Calculations on the (100) surface of orthorhombic ordered Ta0.5Nb0.5N (No. 44) (film thickness 5.8 Å) with LDA yield a work function of 4.73 eV.

With PBE, we obtain for neutral Cu in an interstitial position (Cu_i) in trigonal ordered Sn1.5Ge0.5C (No. 156) (supercell size: 24 atoms) a largest shift of a host atom of 0.755 Å.

Calculations on Bi substituting for Y in NaYS2 (R-3m) (1 in 7) with PBEsol (remark: doubtful: it includes the strain energy of another functional's geometry) yield a substitution energy of 4.63 eV.

With PBEsol+D3, we obtain for a sheet of monoclinic ordered Sb2Se1.5Te1.5 (No. 6) (2 monolayers) a calculated band gap of 0.39 eV. When bulk Sb2Se1.5Te1.5 (alloy) is measured, the optical gap is 0.09 eV (optical properties).

With r2SCAN, we obtain for Ir on the Ru site (Ir_Ru) in orthorhombic Ru2CoNiAl4 (No. 65) (x_Ir = 25%) a lattice constant a of 5.913 Å, a lattice constant b of 11.46 Å, a lattice constant c of 2.948 Å, a mean distance from the doped site to its 14 nearest neighbours of 2.713 Å and a change in volume per atom of 0.153 %.

With LDA, we obtain for the (11-20) surface of ZnZrO3 (R3c) (10.6 Å film) an ionization potential of 6.87 eV.

With PBEsol, we obtain for Heusler TiRu2Al a formation energy of -0.74 eV/atom.

Calculations on GaVC2 (R3m) with PBEsol yield a hole mass (harmonic mean over directions) of 0.880 m_e.

With PBEsol, we obtain for the (010) surface of monoclinic ordered Ge0.5Si0.5O2 (No. 9) (film thickness 4.4 Å) (remark: doubtful: it includes the strain energy of another functional's geometry) a surface energy of 0.46 J/m2.

Calculations on a neutral Si-site vacancy (V_Si) in tetragonal Y3Si2F (No. 115) (24-atom supercell, elemental reference states) with PBEsol yield a formation energy of 0.88 eV.

Calculations on orthorhombic ordered InSe0.5S0.5 (No. 31) with PET-MAD-S 1.6 (machine-learned potential) yield a volume of 26.2 Å³/atom.

With r2SCAN+D3(BJ), we obtain for a sheet of monoclinic SnPtS4 (No. 12) (1L nanosheet) an ionization potential of 6.38 eV.

Calculations on a sheet of rhombohedral SbGaSe2Te (No. 160) (1L nanosheet) with optB88-vdW (remark: doubtful) yield an ionization potential of 4.66 eV.

With PBEsol, we obtain for the (001) surface of baddeleyite-type HfO2 (film thickness 7.8 Å) a surface energy of 1.60 J/m2.

Calculations on the (110) surface of NaCl-type NaH (film thickness 6.8 Å) with PBE yield an electron affinity of 1.37 eV.

Calculations on the (11-20) surface of hexagonal CdZnPF (No. 187) (film thickness 8.1 Å) with LDA yield a mean distance to the nearest neighbour of 2.275 Å, a distance between the film's outermost nuclei of 6.714 Å and a shortest distance between two atoms of 2.220 Å.

Calculations on the (110) surface of Pt2Mo-type VNi2 (film thickness 10.2 Å) with r2SCAN yield a density of states within about 0.2 eV of the Fermi level of 0.865 states/eV per atom.

With PBEsol, we obtain for a neutral C-on-Si antisite defect (C_Si) in hexagonal Ti5Si3C (No. 193) (36-atom supercell, elemental reference states) a formation energy of 2.22 eV.

Calculations on Al on the Ga site (Al_Ga) in cubic Ag3Ga (No. 221) (1 of 8 replaced) with r2SCAN yield a substitution energy of -0.17 eV.

Calculations on the (11-20) surface of wurtzite GaP (No. 186) (film thickness 3.9 Å) with HSE06@PBE yield a calculated smallest direct gap of 2.800 eV. When GaP (P63mc) is measured, the band gap is 2.19 eV (nanostructure, film, 10 K, photoluminescence excitation).

With PET-MAD-S 1.6 (machine-learned potential), we obtain for Hf substituting for Y in YB6 (Pm-3m) (1 in 8) a substitution energy of 4.07 eV.

With PBE+rVV10L, we obtain for 3R-TaS2 a formation energy of -1.12 eV/atom. In the lab, TaS2 (phase not stated) shows a formation enthalpy of -84.6 kcal/mol (298 K).

Calculations on C on the N site (C_N) (next to 2 Mo and 4 Nb) in orthorhombic NbMoN2 (No. 25) (x_C = 12.5%) with PW91 yield a density of states within about 0.4 eV of the Fermi level of 0.330 states/eV per atom.

Calculations on Sn on the Al site (Sn_Al) in 2H-AlP (1 of 18 replaced) with PBEsol yield a lattice constant a of 3.895 Å, a lattice constant c of 6.324 Å, a mean distance from the doped site to its 4 nearest neighbours of 2.538 Å and a change in volume per atom of 1.131 %.

With PBEsol, we obtain for the (001) surface of ThGe2 (Cmcm) (6.0 Å film) a work function of 3.69 eV.

Calculations on a neutral Ge vacancy (site 3 of 3) in Ge3Si11 (Cm) (56-atom cell) with r2SCAN yield a calculated gap between filled and empty levels of 0.067 eV.

Calculations on Mg2ZnCd3O6 (Cm) with PBEsol yield a hole mass (harmonic mean over directions) of 0.479 m_e and an energy of mixing from MgZn2O3 and MgCd2O3 in the Cm structure of -3.036 meV/atom.

With EAM (force field), we obtain for monoclinic CoCu (No. 12) a bulk modulus of 140 GPa.

With PBE+D3(BJ), we obtain for a neutral Te-site vacancy (V_Te) (site 2 of 4) in monoclinic Mo3ReS4Te4 (No. 6) (24-atom supercell, elemental reference states) a formation energy of 1.92 eV.

Calculations on C14 Laves phase TiFe2 (P63/mmc) with PBEsol yield a lattice constant a of 4.657 Å and a lattice constant c of 7.648 Å. Experimentally, it has a = 4.777, c = 7.807 Å (MgZn2 type, 64.6 at% Fe).

Calculations on Na2TaNbO6 (P4/m) with MACE-MPA-0 (machine-learned potential) yield a bulk modulus of 132 GPa.

With PBE+D3, we obtain for the (11-20) surface of trigonal ordered ZnS0.5Se0.5 (No. 156) (film thickness 5.8 Å) an electron affinity of 3.44 eV.